Computed values

r2SCAN-L predicts that NbRhCu<sub>4</sub> (F-43m, cubic) has a mean atomic volume of 12.9 A^3/atom.
DFT (PBEsol) gives TiRuAl2 (F-43m) (at 8 GPa) a mean atomic volume of 13.6 A^3/atom.
hybrid DFT (HSE06) predicts that Li<sub>6</sub>NBr<sub>3</sub> (P-3m1, trigonal) has a mean atomic volume of 16.2 A^3/atom. In experiments on Li6NBr3 (Fm-3m), the volume is 17.59 Å³/atom (diffraction).
HSEsol predicts that AlSb (P6<sub>3</sub>/mmc, hexagonal) ((0001) in-plane biaxial strain of -1%) has a mean atomic volume of 22.4 A^3/atom. In the lab, unstrained AlSb (F-43m) shows a volume of 28.86 Å³/atom (diffraction).
MACE-MPA-0 (machine-learned potential) gives TlLiCd<sub>3</sub>O<sub>4</sub> (Cm, monoclinic) a mean atomic volume of 16.0 A^3/atom.
HISS+SOC predicts that Sn3PbS3Se (Pmmm) has a mean atomic volume of 25.4 A^3/atom.
MACE-MPA-0 (machine-learned potential) gives Na<sub>2</sub>TlInBr<sub>4</sub> (P2/m, monoclinic) (-3% uniaxial deformation along [100]) a mean atomic volume of 32.8 A^3/atom.
DFT (r2SCAN) gives HgSiF<sub>6</sub> (R-3, rhombohedral) a mean atomic volume of 12.5 A^3/atom.
DFT (r2SCAN) gives SrAl<sub>2</sub>O<sub>4</sub> (C2, monoclinic) ((010) in-plane biaxial strain of -1.5%) a mean atomic volume of 13.5 A^3/atom. In experiments on unstrained SrAl2O4 (P21), the volume is 13.71 Å³/atom (diffraction).
DFT (LDA) gives WCuAl<sub>4</sub> (P4/mmm, tetragonal) a mean atomic volume of 16.5 A^3/atom.
DFT (r2SCAN) predicts that Hf2TiZr6Ag3 (Cmmm) (+3% biaxial strain in the (001) plane) has a mean atomic volume of 21.3 A^3/atom.
HSE12+SOC predicts that BaSrRu4P4 (Cmmm) has a mean atomic volume of 18.9 A^3/atom.